Computed values

PbMgSSe [P3m1]
functional: HSE06@PBE
calculated E_g^dir: 1.602 eV

Si₃Ge₂C₃ [Cmm2], -0.75% equibiaxial strain in (001)
functional: GFN1-xTB (tight binding)
calculated E_g^dir: 0.332 eV

InAlO₃ [R-3c]
functional: DFT-r2SCAN
calculated E_g^dir: 2.779 eV

ordered Si₀.₂₅Ge₀.₇₅ [P3m1], +1.5% equibiaxial strain in (0001)
functional: GW (G₀W₀@PBE)
calculated E_g^dir: 0.523 eV

ordered CdSe₀.₅Te₀.₅ [P3m1], (0001) plane strained biaxially by +1.6%, remaining dimensions unchanged
functional: DFT-HSE06
calculated E_g^dir: 1.125 eV

wurtzite InP [P6₃mc]
functional: DFT-HSE06
calculated E_g^dir: 1.539 eV
experiment: InP (P63mc): band gap 1.42 eV (nanostructure, 300 K, photoluminescence)

ZrTi₂S₆ [P-3m1]
functional: PBE+rVV10L
remark: doubtful: the gap is so narrow that the bands may be crossed or inverted
calculated E_g^dir: 0.371 eV

TiSiC₂ [P3m1], -3% [0001] uniaxial strain, lateral dimensions fixed
functional: DFT-HSE06
calculated E_g^dir: 2.273 eV